DFT-PBE gives orthorhombic AlSc2N3 (Immm) a lattice constant a of 3.085 angstrom, a b lattice parameter of 4.466 angstrom and a c-axis length of 9.237 angstrom. DFT-r2SCAN predicts that trigonal VTiHfN3 (P3m1) has a lattice constant a of 3.067 angstrom and a c-axis length of 7.336 angstrom. DFT-PBEsol gives As substituting for S (next to 2 Zr) in CaZrS3 (Pnma) (1 in 24) a lattice constant a of 8.071 angstrom, a b lattice parameter of 3.717 angstrom, a c-axis length of 13.94 angstrom, a mean dopant–neighbour distance over the 2 closest atoms of 2.670 angstrom and a per-atom volume change ΔV/V0 of -0.070 %. PBE+D3(BJ) predicts that 2H-tin(IV) sulfide ((0001) biaxial strain, ε∥ = -2.4%) has a lattice constant a of 3.579 angstrom and a c-axis length of 5.899 angstrom. When unstrained SnS2 (P-3m1) is measured, a = 3.652, c = 5.902 Å (single crystal, vapor transport, 5% excess sulfur, X-ray diffraction). DFT-r2SCAN gives orthorhombic Pd3Cs2Se4 (Fmmm) a lattice constant a of 6.559 angstrom, a b lattice parameter of 11.17 angstrom, a c-axis length of 14.56 angstrom, a calculated density of 5.611 g/cc, a nearest-neighbor distance averaged over all atoms of 2.761 angstrom and a mean bond length at the Pd site for 4-fold coordination of 2.476 angstrom. DFT-PBEsol predicts that orthorhombic NiPtMo (Imm2) has a lattice constant a of 2.696 angstrom, a b lattice parameter of 3.756 angstrom, a c-axis length of 7.983 angstrom, a calculated density of 14.37 g/cc, a nearest-neighbor distance averaged over all atoms of 2.620 angstrom and a shortest interatomic distance d_min of 2.612 angstrom. PBE+D3(BJ) gives tetragonal Fe2SSe (P4mm) (remark: doubtful) a lattice constant a of 3.609 angstrom, a c-axis length of 5.078 angstrom, a calculated density of 5.592 g/cc, a nearest-neighbor distance averaged over all atoms of 2.186 angstrom and an average interlayer distance d of 5.078 angstrom. DFT-PBEsol gives an antimony dopant on an indium site (Sb_In) in rock-salt indium(III) nitride (1/16 substitution) a lattice constant a of 4.665 angstrom, a mean dopant–neighbour distance over the 6 closest atoms of 2.337 angstrom and a per-atom volume change ΔV/V0 of 1.616 %. DFT-PBE gives rutile-type zirconium oxide (P4_2/mnm) a lattice constant a of 4.903 angstrom, a c-axis length of 3.266 angstrom, a calculated density of 5.212 g/cc, a nearest-neighbor distance averaged over all atoms of 2.117 angstrom and a shortest interatomic distance d_min of 2.117 angstrom. As measured, ZrO2 (baddeleyite, P21/c) has a density of 5.89 g/cm³. DFT-PBEsol gives a tungsten dopant on a tantalum site (W_Ta) in C15 Laves phase V2Ta (1/8 substitution) a lattice constant a of 7.035 angstrom, a mean dopant–neighbour distance over the 16 closest atoms of 2.936 angstrom and a per-atom volume change ΔV/V0 of -0.681 %. DFT-PBEsol gives rhombohedral CoRu (R-3m) (remark: not the ground state) a lattice constant a of 2.581 angstrom, a c-axis length of 12.38 angstrom, a calculated density of 11.16 g/cc, a nearest-neighbor distance averaged over all atoms of 2.545 angstrom and a shortest interatomic distance d_min of 2.545 angstrom. DFT-PBEsol predicts that In substituting for Zn in Cu2ZnSnS4 (I-4) (1 in 4) has a lattice constant a of 5.430 angstrom, a c-axis length of 10.86 angstrom, a mean dopant–neighbour distance over the 4 closest atoms of 2.481 angstrom and a per-atom volume change ΔV/V0 of 2.587 %. DFT-PBEsol gives a 2D sheet of Zn2PCl a lattice constant a of 3.925 angstrom, a nearest-neighbor distance averaged over all atoms of 2.322 angstrom, a vertical distance between the top and bottom atoms of 3.423 angstrom and a mean bond length at the Cl site for 3-fold coordination of 2.526 angstrom. DFT-PBEsol predicts that an antimony dopant on a germanium site (Sb_Ge) (4-fold site) in orthorhombic Sn3Ge3N8 (Imm2) (1/6 substitution) has a lattice constant a of 6.131 angstrom, a b lattice parameter of 6.270 angstrom, a c-axis length of 8.727 angstrom, a mean dopant–neighbour distance over the 4 closest atoms of 2.118 angstrom and a per-atom volume change ΔV/V0 of 3.205 %. DFT-PBE predicts that trigonal SnLi2N2 (P-3m1) has a lattice constant a of 3.291 angstrom, a c-axis length of 5.492 angstrom, a calculated density of 5.178 g/cc, a nearest-neighbor distance averaged over all atoms of 2.113 angstrom and a shortest interatomic distance d_min of 2.072 angstrom. DFT-PBEsol gives a molybdenum dopant on a niobium site (Mo_Nb) in D022 Ga3Nb (doped with 20% molybdenum) a lattice constant a of 3.765 angstrom, a c-axis length of 8.635 angstrom, a mean dopant–neighbour distance over the 12 closest atoms of 2.786 angstrom and a per-atom volume change ΔV/V0 of -0.917 %. DFT-PBEsol gives an aluminum dopant on a silicon site (Al_Si) (site 1 of 3) in monoclinic Sn2GeSi5 (Cm) (doped with 20% aluminum) a lattice constant a of 8.270 angstrom, a b lattice parameter of 8.267 angstrom, a c-axis length of 5.648 angstrom, a mean dopant–neighbour distance over the 4 closest atoms of 2.529 angstrom and a per-atom volume change ΔV/V0 of 1.900 %. PBE+D3(BJ) predicts that monoclinic NbOBrI (C2) has a lattice constant a of 15.07 angstrom, a b lattice parameter of 3.885 angstrom, a c-axis length of 7.190 angstrom, a calculated density of 5.227 g/cc, a nearest-neighbor distance averaged over all atoms of 2.286 angstrom and a lattice angle β of the conventional cell of 107.6 degrees. DFT-PBE predicts that tetragonal GaMnGe (P4/nmm) has a lattice constant a of 3.943 angstrom, a c-axis length of 5.874 angstrom, a calculated density of 7.176 g/cc, a nearest-neighbor distance averaged over all atoms of 2.530 angstrom and a shortest interatomic distance d_min of 2.518 angstrom. When it is measured, a = 3.966, c = 5.885 Å. PBE+D3(BJ) predicts that a vanadium dopant on a molybdenum site in trigonal MoWSSe3 (P3m1) (1/4 substitution) has a lattice constant a of 3.255 angstrom, a c-axis length of 12.42 angstrom, a mean dopant–neighbour distance over the 6 closest atoms of 2.419 angstrom and a per-atom volume change ΔV/V0 of -0.835 %. DFT-PBEsol gives tetragonal copper thiochromite (I4_1/amd) a lattice constant a of 6.845 angstrom and a c-axis length of 9.681 angstrom. DFT-PBE predicts that trigonal TaSiC2 (P3m1) has a lattice constant a of 3.238 angstrom and a c-axis length of 10.96 angstrom. PBE+D3(BJ) gives VAsBr (P3m1) a lattice constant a of 3.332 angstrom, a c-axis length of 6.043 angstrom, a calculated density of 5.881 g/cc, a nearest-neighbor distance averaged over all atoms of 2.502 angstrom and an average interlayer distance d of 6.043 angstrom. DFT-r2SCAN predicts that a nitrogen dopant on a carbon site (N_C) (next to 4 Si) in hexagonal TiSi2C3 (P6_3mc) (doped with 16.7% nitrogen) has a lattice constant a of 3.115 angstrom, a c-axis length of 15.83 angstrom, a mean dopant–neighbour distance over the 4 closest atoms of 1.932 angstrom and a per-atom volume change ΔV/V0 of -1.390 %.